{"compound": "rock-salt MgS", "space_group": "Fm-3m", "method": "r2SCAN-L", "remark": "without LO-TO splitting", "highest Γ-point phonon frequency [1/cm]": 241, "lab value": "highest zone-centre phonon 240 cm⁻¹ (infrared spectroscopy)"}